hcp MoH by r2SCAN-L -> cell volume per atom 8.8 Å³/atom
cubic BAs [F-43m] by PET-OMAD-S+D3(BJ) (machine-learned potential) -> cell volume per atom 13.3 Å³/atom [experiment: volume = 13.63 Å³/atom (diffraction)]
orthorhombic ordered Mg₀.₅Zn₀.₅S₀.₅Se₀.₅ [Pmm2] by PET-MAD-S 1.6 (machine-learned potential) -> cell volume per atom 22.7 Å³/atom
trigonal Ru₃Al₂Sn [P3̄m1] by r2SCAN -> cell volume per atom 14.3 Å³/atom
rhombohedral ordered Cd₀.₂₅Hg₀.₅Zn₀.₂₅Te [R3m] by PET-OMAD-S (machine-learned potential) -> cell volume per atom 32.9 Å³/atom
Pb3SnSeTe3 [P4/mmm], +3% biaxial strain in the (001) plane by r2SCAN -> cell volume per atom 34.9 Å³/atom
rhombohedral CaPtCu₂ [R3m] by PBEsol -> cell volume per atom 18.6 Å³/atom
rhombohedral CaSc₂B₂O₇ [R32], at 2 gigapascals by HSE06 -> cell volume per atom 15.2 Å³/atom